Calculated properties

trigonal InAlAsBi (P3m1); PBE; volume 31.1 Å³ per atom
orthorhombic NaCuInS$_{3}$ (Imm2); PET-MAD-S 1.6 (machine-learned potential); volume 19.7 Å³ per atom
high quartz (silicon dioxide); r2SCAN; volume 13.7 Å³ per atom; vs experimental value: volume = 13.23 Å³/atom (diffraction)
Hf2AuAl3 (R-3m), -1.2% biaxial strain in the (11-20) plane; vdW-DF-cx; volume 17.0 Å³ per atom
trigonal In$_{4}$PAsSb$_{2}$ (P3m1), (0001) plane strained biaxially by -1.5%; RPBE; volume 32.5 Å³ per atom
monoclinic In$_{3}$ScN$_{4}$ (Pc); LDA; volume 14.9 Å³ per atom
hexagonal CsW$_{3}$O$_{9}$ (P6/mmm), -0.5% uniaxial deformation along [0001]; PBEsol; volume 14.0 Å³ per atom
HfZrTi2O8 (Pm); PBE; volume 11.1 Å³ per atom